Calculated properties

crystal  symmetry  functional  volume [Å^3/atom]  measured
Ag7AsS6  P213  rev-vdW-DF2  20.6  volume = 20.52 Å³/atom (diffraction)
CsCu2I3  Cmcm, #63  RPBE  42.9  volume = 34.94 Å³/atom (diffraction)